First-principles data

rutile NbO2; LDA+U; volume: 11.7 Å³/atom; vs measured: NbO2 (I41/a): volume = 11.72 Å³/atom (diffraction)
GeIn2S2Te2 (R3m); optB88-vdW; density of states within about 0.2 eV of the Fermi level: 0.314 states/eV per atom
KCs2H6N3 (Cm); HISS+SOC; volume: 17.3 Å³/atom
Ga3AlAsSb3 (Pmm2), +2.4% biaxial strain in the (100) plane; SevenNet-0 (machine-learned potential) (remark: without LO-TO splitting); top optical phonon: 289 cm-1